Computed values

## GeSe, 2D form, strained -1% along both in-plane axes
HSEsol results
theoretical E$_{g}$^dir: 1.114 eV

## Zn$_{2}$SSe [P3m1]
RPBE results
theoretical E$_{g}$^dir: 1.403 eV

## SnSi5C6 [C2], +1.6% biaxial strain in the (100) plane
HSE06@PBE results
theoretical E$_{g}$^dir: 2.318 eV

## zinc-blende GaAs
GW (G0W0@PBE) results
theoretical E$_{g}$^dir: 1.218 eV
expt.: band gap = 1.43 eV (sphalerite, at Γ)

## LaLuS$_{3}$ [C2/m]
DFT (r2SCAN) results
theoretical E$_{g}$^dir: 2.524 eV

## Li$_{5}$TaO$_{5}$ [C2/m]
vdW-DF-cx results
theoretical E$_{g}$^dir: 3.827 eV

## CdZnTe$_{2}$ [Pmn2$_{1}$]
HSE06@PBE results
theoretical E$_{g}$^dir: 1.458 eV

## Ba$_{4}$HfZr$_{3}$O$_{12}$ [Im$\bar{3}$m], (001) plane strained biaxially by +2%
HSE06@PBE results
theoretical E$_{g}$^dir: 5.053 eV

## PbHfO$_{3}$ [P4mm]
HSEsol results
theoretical E$_{g}$^dir: 3.637 eV
expt.: PbHfO3 (perovskite, Pbam): band gap = 3.4 eV (optical measurement)

## wurtzite LiF, (11$\bar{2}$0) plane strained biaxially by -1%
RPBE results
theoretical E$_{g}$^dir: 8.041 eV
expt.: unstrained LiF (Fm-3m): band gap = 14.2 eV (single crystal, direct)

## baddeleyite-type NbNO [P2$_{1}$/c], +3% axial strain in the [001] direction
DFT (PBE) results
theoretical E$_{g}$^dir: 1.783 eV
expt.: NbNO (P21/c): band gap = 2.1 eV (film)

## MnSe [P6$_{3}$/mmc], (10$\bar{1}$0) plane strained biaxially by +1.5%
hybrid DFT (HSE06) results
remark: doubtful: the step to a band edge, which was taken from another method's bands, may not hold here
theoretical E$_{g}$^dir: 2.358 eV
expt.: MnSe (F-43m): band gap = 3.4 eV (film)

## cubic BaTiO$_{3}$ [Pm$\bar{3}$m], (110) plane strained biaxially by -1.5%
hybrid DFT (HSE06) results
theoretical E$_{g}$^dir: 3.043 eV
expt.: unstrained BaTiO3 (Pm-3m): band gap = 3.41 eV (thermal gap from high-temperature equilibrium conductivity (above 600 C), conductivity minimum vs PO2)

## BiCuSeO [P4/nmm], (110) plane strained biaxially by -2%
DFT (r2SCAN) results
theoretical E$_{g}$^dir: 0.803 eV

## Pb$_{3}$MgSnS$_{5}$ [I4mm], ε$_{biax}$ = +3% in the (100) plane, all other strains zero
DFT (LDA) results
theoretical E$_{g}$^dir: 0.337 eV

## InGa$_{3}$Se$_{3}$S [P3m1], (0001) plane strained biaxially by +2%
r2SCAN+rVV10 results
theoretical E$_{g}$^dir: 0.849 eV